DFT results

When TiAl4 (space group R-3m) is calculated with DFT-PBE, the unit-cell edge length a is 2.939 Å, the lattice parameter c is 33.55 Å, the crystallographic density D_x is 3.092 g/cm³, the average nearest-neighbor distance ⟨d_NN⟩ is 2.794 Å and the minimum interatomic distance is 2.781 Å.

We ran DFT-PBE on the (11-20) surface of InAl4P3As2 (space group R3m) (4.0 Å film) and found that its conduction band minimum below the vacuum level is 3.68 eV.

When a (11-20)-oriented HfNbCN surface (space group R3m, no. 160) (6.3 Å slab) is calculated with DFT-PBE, the WF is 3.63 eV.

We ran PET-OMAD-S+D3(BJ) (machine-learned potential) on cubic boron arsenide (space group F-43m, no. 216) and found that its V/N is 13.3 Å³ per atom. As measured, it has a volume of 13.63 Å³/atom (diffraction).

We ran DFT-PBE on a neutral Zr vacancy in ZrVAl6 (space group P4/mmm) (32-atom cell) and found that its average DOS within approximately ±0.4 eV of the Fermi level is 0.534 states/eV per atom, its electron spin polarization in an energy window around E_F is 31.12 %, its net spin magnetization integrated over the cell is 6.005 μ_B and its max. atomic spin moment m_s is 1.690 μ_B.

We ran DFT-HSE06 on a neutral germanium-site vacancy in ordered Ge0.25Si0.75 (space group P-4m2, no. 115) (64-atom host supercell) and found that its max. atomic spin moment m_s is 0.000 μ_B.

We ran DFT-PBEsol on neutral antisite platinum on the palladium sublattice in L10 PdPt (32-site supercell, μ_Pt at the Pt-rich limit) and found that its ΔE_f is -0.05 eV.

When sulfur on the nitrogen site (site 3 of 3) in ordered Hf0.2Ti0.8N (space group R-3m, no. 166) (dopant: S, 5%) is calculated with DFT-PBE, the average DOS within approximately ±0.4 eV of the Fermi level is 0.407 states/eV per atom.

When a two-dimensional (2D) nanosheet of ordered Mo0.75W0.25S2 is calculated with Stillinger-Weber (force field) (remark: doubtful: the cell and its end members may not have kept one structure), the mixing enthalpy ΔH_mix with respect to MoS2 and WS2 in the same 2D structure is 0.048 meV atom⁻¹.

When HfTa2Si9C12 (space group P31m, no. 157) is calculated with DFT-PBEsol (remark: doubtful: it includes the strain energy of another functional's geometry), the mixing enthalpy with respect to P3m1 TaSi3C4 and P3m1 HfSi3C4 is 0.550 meV atom⁻¹.

When a two-dimensional (2D) nanosheet of BiSbSTe2 (space group R3m, no. 160) (number of layers: 1) is calculated with HSE06@PBE (remark: doubtful), the conduction band minimum below the vacuum level is 4.05 eV.

We ran DFT (LDA) on a neutral oxygen-site vacancy (site 1 of 2) in Sr2TiMnO6 (space group I4/m, no. 87) (40-atom host supercell) and found that its net spin magnetization integrated over the cell is 12 μ_B and its max. atomic spin moment m_s is 2.643 μ_B.

We ran PBE+rVV10L on a sheet of TiSnS4 (space group C2/m) (2 layers) (remark: doubtful) and found that its average DOS within approximately ±0.2 eV of the Fermi level is 0.136 states/eV per atom.

We ran DFT-PBE on the (110) surface of zinc-blende GaP (space group F-43m) (7.7 Å film) and found that its conduction band minimum below the vacuum level is 4.05 eV. Measurements on the (110) surface of GaP (F-43m) find an electron affinity of 3.45 eV (single crystal, (110) face, cleaved surface, approximate preliminary value, photoemission).

We ran LAK on a slab cut parallel to the (0001) plane of Lu2O3 (lutetium oxide) (≈12-Å-thick layer) and found that its conduction band minimum below the vacuum level is 2.55 eV.

We ran DFT-PBEsol on a (110)-oriented CoCuAl2 surface (space group P4/mmm, no. 123) (12.2 Å slab) and found that its total magnetic moment per atom is 0.09 μB/atom.